[PW91] MgCl2 [P42/mnm], neutral Cl vacancy, under -1% of biaxial strain in the (001) plane, 24-atom cell (remark: doubtful: a missing or small moment may come from starting with too little spin, or none): theoretical max. energy gap near EF = 3.269 eV, theoretical energy separation between the highest filled and lowest empty states = 0.000 eV [measured: undoped MgCl2 (R-3m): band gap 9.2 eV]
[HSE06@PBE] ZrPtSi [F-43m], (110) surface, 10.7 Å film (remark: doubtful: the step to a band edge, which was taken from another method's bands, may not hold here): electron affinity = 3.56 eV
[DFT (PBE)] BaPbAl4Te8 [P422, No. 89], neutral V_Al (site 2 of 2), 28-atom supercell: average outward breathing displacement of the defect's nearest neighbours = -0.248 Å, maximum host-atom displacement Δr_max = 0.705 Å
[DFT (PBEsol)] Co2Pd [Immm, No. 71], neutral V_Pd, 27-atom supercell: near-Fermi-level density of states (DOS, window half-width ≈ 0.4 eV) = 1.137 states/eV per atom, spin polarization ratio near the Fermi energy = -69.94 %, total spin magnetic moment of the cell = 34.52 μB, maximum atom-resolved spin moment = 1.852 μB
[DFT (PBEsol)] BaGa5 [P6/mmm, No. 191]: average volume per atom = 22.0 Å^3/atom
[DFT (r2SCAN)] ordered Hf0.2Zr0.8 [P-6m2, No. 187], neutral Zr_Hf, 40-atom cell, Hf-rich growth conditions: formation energy E_f = 0.01 eV
[DFT (PBE)] Ir2Cu [I4/mcm, No. 140], (101) facet, t_film = 7.1 Å: vacuum work function = 4.74 eV
[PBE+D4] α-cristobalite-like CO2 [P41212, No. 92], (001) facet, t_film = 4.2 Å: theoretical energy gap = 5.38 eV
[DFT (r2SCAN)] ordered Sb2Se1.5Te1.5 [P2/m, No. 10], sheet, 1-layer (remark: doubtful: it includes the strain energy of another functional's geometry): formation energy per atom = -0.17 eV atom⁻¹
[PBE+D3(BJ)] rhombohedral WS2, sheet, 3-layer stack: cleaving energy = 0.59 J m-2
[DFT (r2SCAN)] hcp Cd [P63/mmc, No. 194], (0001) facet, t_film = 10.6 Å: vacuum work function = 3.90 eV [measured: Cd (hcp (A3), P63/mmc): work function 4.04 eV (photoelectric)]
[DFT (PBE)] GeSiCSn [P3m1, No. 156], (11-20) facet, t_film = 3.7 Å: valence band maximum below the vacuum level = 4.75 eV
[DFT (r2SCAN)] GeSi2 [C2/m], neutral H interstitial, 36-atom cell, Si-rich (remark: doubtful: it includes the strain energy of another functional's geometry): formation energy E_f = 1.65 eV
[HSE06+D3(BJ)] TiSnS3Se [P3m1, No. 156], with +1.6% equibiaxial strain applied parallel to (0001): theoretical max. energy gap near EF = 0.751 eV, theoretical energy separation between the highest filled and lowest empty states = 0.751 eV
[DFT (LDA)] SnSSe [P3m1, No. 156], P_Se (site 2 of 3), 1-in-12 replacement (remark: doubtful): theoretical max. energy gap near EF = 0.361 eV [measured: SnSSe (alloy, P-3m1): band gap 1.59 eV (nanostructure, diffuse reflectance)]
[DFT (r2SCAN)] LaRhGe3 [I4mm]: near-Fermi-level density of states (DOS, window half-width ≈ 0.2 eV) = 0.320 states/eV per atom
[PBE+D3(BJ)] WMoTeSSe2 [Pm]: orientationally averaged effective hole mass (harmonic average) = 1.012 m₀, mixing energy relative to WMoS2Se2 and WMoTe2Se2 in the Pm structure = 8.454 meV atom⁻¹
[rev-vdW-DF2] alpha-SnSe [Pnma], sheet, 1 layer: orientationally averaged effective hole mass (harmonic average) = 0.125 m₀
[DFT (PBE)] cubic CdTe, (110) facet, t_film = 9.3 Å: surface formation energy = 0.20 J m-2
[DFT (PBEsol)] HfZrGe2O8 [I-4, No. 82], N_O (site 2 of 2), 1-in-16 replacement: theoretical max. energy gap near EF = 2.662 eV, theoretical energy separation between the highest filled and lowest empty states = 0.762 eV
[PET-OMat-S (machine-learned potential)] NiCuAl3 [P3m1, No. 156], Ag_Ni, 1-in-6 replacement: energy of substitution = 1.95 eV
[DFT (PBE)] Sr2NbTiO6 [P4/mmm, No. 123], neutral V_O (next to 2 Nb), 30-atom cell, μi = μi(pure element) (remark: doubtful: it includes the strain energy of another functional's geometry): formation energy E_f = 5.99 eV
[DFT (PBE)] Ga3P2As [P3m1], (11-20) surface, 5.8 Å film: electron affinity = 4.93 eV
[DFT (PBEsol)] MgPt2In3 [R3m, No. 160]: near-Fermi-level density of states (DOS, window half-width ≈ 0.4 eV) = 0.380 states/eV per atom